Simulation summary

Calculations on the O_N defect (site 1 of 2) in TaNbN (space group P31m) (1-in-9 replacement) with DFT (r2SCAN) yield a mean density of states in a window of roughly ±0.4 eV centred on E_F of 0.425 states/eV per atom.
Calculations on Cd5S2Se2Te (space group I-4m2) with Stillinger-Weber (force field) yield a C44 of 35.45 GPa, a ν_VRH of 0.259, an isotropic aggregate V_P of 4.138 km s⁻¹, a polycrystalline transverse sound velocity of 2.359 km s⁻¹ and a Θ_D (elastic) of 258.1 K.
With DFT-PBEsol, we obtain for a (11-20)-oriented surface of InGa2As3 (space group P3m1) (6.2-Å-thick slab) a surface formation energy of 0.6 J/m².
With DFT-PBE, we obtain for a 2D sheet of MnFeCl4 (space group C2/m) (number of layers: 2) a magnetic moment of 1.5 μB per atom.
Calculations on the (001) surface of Ru2GeSi (space group P21) (4.8 Å film) with DFT-PBE yield a mean NN distance of 2.448 angstrom, a film thickness (nucleus to nucleus) of 3.742 angstrom and a shortest nearest-neighbor distance of 2.382 angstrom.
Calculations on NaPt3B (space group P6/mmm) with DFT (r2SCAN) yield a mean density of states in a window of roughly ±0.4 eV centred on E_F of 0.273 states/eV per atom.
With hybrid DFT (HSE06), we obtain for beta-Zn2V2O7 a theoretical bandgap energy of 3.4 eV.
With PET-OMAD-S (machine-learned potential), we obtain for La2LiAg3 (space group R-3m) a Θ_D (elastic) of 246.5 K.
With PBE+D3(BJ), we obtain for Sb substituting for Te (next to 3 Re) in ReMoS2Te2 (space group P3m1) (1 in 8) a lattice parameter along the a axis of 3.283 angstrom, a cell length c of 12.85 angstrom, an avg. dopant–NN distance (3 neighbors) of 2.801 angstrom and an atomic volume change ΔΩ/Ω_0 of -0.149 %.
Calculations on a (010)-oriented surface of CdZn2Se3 (space group Imm2) (6.2-Å-thick slab) with MACE-MPA-0 (machine-learned potential) yield a surface formation energy of 0.3 J/m².
With MACE-MPA-0 (machine-learned potential), we obtain for the neutral V_Fe defect (next to 8 Fe) in Fe7Ru (space group Im-3m) (32-atom supercell, Ru-rich conditions) a formation energy E_f of 2.1 eV.
With DFT-PBE, we obtain for a (100)-oriented surface of TaV (space group P2_1/m) (5.5-Å-thick slab) a surface formation energy of 2.6 J/m².
Calculations on a (11-20)-oriented surface of Ge2SiC (space group P3m1) (7.1-Å-thick slab) with DFT-PBEsol yield a mean NN distance of 2.014 angstrom, a film thickness (nucleus to nucleus) of 6.838 angstrom and a shortest nearest-neighbor distance of 1.805 angstrom.
With PBE+D3(BJ), we obtain for the neutral V_Se defect in InGa3SeS3 (space group P3m1) (supercell of 32 atoms) an average nearest-neighbor outward relaxation at the defect site of -0.214 angstrom and a max. displacement of host atoms of 0.222 angstrom.
Calculations on the Ti_Fe defect in ScBi2FeO6 (space group R3) (1-in-4 replacement) with DFT-PBE (remark: doubtful) yield a substitutional energy of -5.3 eV.
Calculations on the (001) surface of rock-salt YAs (space group Fm-3m) (11.7 Å film) with DFT-PBE yield a mean NN distance of 2.871 angstrom, a film thickness (nucleus to nucleus) of 8.887 angstrom and a shortest nearest-neighbor distance of 2.827 angstrom.
With DFT (r2SCAN), we obtain for a slab cut parallel to the (100) plane of Ba2SnPbO6 (around 9 angstroms thick, outermost oxygen swapped out for selenium) a conduction band minimum below the vacuum level of 6.3 eV.
Calculations on a (11-20)-oriented surface of CoCu2 (space group P-3m1) (3.7-Å-thick slab) with DFT-PBEsol yield a mean density of states in a window of roughly ±0.2 eV centred on E_F of 0.910 states/eV per atom, a DOS spin polarization near E_F of -65.51 % and a max. atomic spin moment m_s of 1.876 μ_B.
Calculations on the neutral V_O defect (site 2 of 2) in GeHfO4 (space group P6_3mc) (36-atom supercell, elemental reference states) with DFT-PBEsol yield a formation energy E_f of 4.2 eV.
With DFT-PBE, we obtain for the Si_Ga defect in Ta3Ga2 (space group P4/mbm) (doped with 25% silicon) a lattice parameter along the a axis of 6.856 angstrom, a cell length c of 3.516 angstrom, an avg. dopant–NN distance (9 neighbors) of 2.627 angstrom and an atomic volume change ΔΩ/Ω_0 of -1.372 %.
With DFT-PBEsol, we obtain for the neutral V_Al defect (next to 8 Al and 4 Cu) in Al2Cu (space group Pmmm) (supercell of 36 atoms) an average nearest-neighbor outward relaxation at the defect site of -0.059 angstrom and a max. displacement of host atoms of 0.223 angstrom.
With MACE-MPA-0 (machine-learned potential), we obtain for the S_Te defect in ordered Cd0.75Hg0.25Te (space group P-43m) (1-in-16 replacement) a substitutional energy of 0.0 eV.
Calculations on SnPb5Cd2Se2Te6 (space group Fmmm) with DFT-PBEsol yield a ΔE_f of -0.3 eV/atom.
With DFT-PBEsol, we obtain for a (110)-oriented surface of zincblende GaP (space group F-43m) (15.6-Å-thick slab) a theoretical E_g^dir of 1.652 eV. Measurements on bulk GaP (F-43m) find a smallest direct gap of 2.78 eV (E0 end point of the alloy series).
With DFT-PBEsol, we obtain for a (100)-oriented surface of HfTiGe2Si2 (space group C2) (8.7-Å-thick slab) (remark: doubtful) a mean density of states in a window of roughly ±0.2 eV centred on E_F of 0.463 states/eV per atom.
Calculations on TiWSi4 (space group F222) with DFT-PBEsol yield a mean density of states in a window of roughly ±0.4 eV centred on E_F of 0.348 states/eV per atom.
With vdW-DF2, we obtain for Sb substituting for S (next to 3 Mo) in MoVS4 (space group P-6m2) (1 in 16) (remark: doubtful: it includes the strain energy of another functional's geometry) a substitutional energy of 3.1 eV.
With DFT-PBEsol, we obtain for BeGa2Ti3 (space group P-3m1) a volume per atom of 14 Å³/atom.
With revTPSS, we obtain for a sheet of 3R-MoSSe (space group R3m) (1 layer) (remark: doubtful) an ionization potential of 5.3 eV.
Calculations on a (100)-oriented surface of Cd2HgF6 (space group Immm) (7.7-Å-thick slab) with HSE06@PBE yield a theoretical E_g^dir of 4.129 eV.
With DFT-PBEsol, we obtain for the Te_Sb defect (next to 4 Al) in Al4B2As3Sb3 (space group P3m1) (1-in-9 replacement) a lattice parameter along the a axis of 3.959 angstrom, a cell length c of 19.89 angstrom, an avg. dopant–NN distance (4 neighbors) of 2.657 angstrom and an atomic volume change ΔΩ/Ω_0 of 0.127 %.
Calculations on Si substituting for Ga in Ga4AsN3 (space group P-43m) (1 in 16) with DFT-PBE (remark: doubtful) yield a total magnetization of the cell of 0.036 μ_B and a max. atomic spin moment m_s of 0.003 μ_B.